DFT results

GeTe (space group Pnma) by r²SCAN+rVV10 => shear modulus 14 GPa, elastic modulus 36 GPa [experimental value: GeTe (R3m): shear modulus = 20 GPa (resonant ultrasound spectroscopy at room temperature), Young's modulus = 50.9 GPa (resonant ultrasound spectroscopy at room temperature)]
triclinic BiTaO4 by HSE06 (on a learned potential's structures, which DFT didn't relax again where its forces were small, with any size correction from that potential's own relaxations, and in HSE06's lattice) => HSE06 migration barrier of interstitial Cu along the lowest-energy path 0.22 eV
YHf2WRe5(112) slab (space group Cmcm) by DFT-r2SCAN => surface energy 2.92 J/m²
CaPbLaOF5 (space group P3m1), ion: Mn2+ by a hybrid's calculation of manganese's light (HSE06 ΔSCF on r²SCAN+U's structure, scaled to measurement) => Mn²⁺ photoluminescence (PL) energy 2.42 eV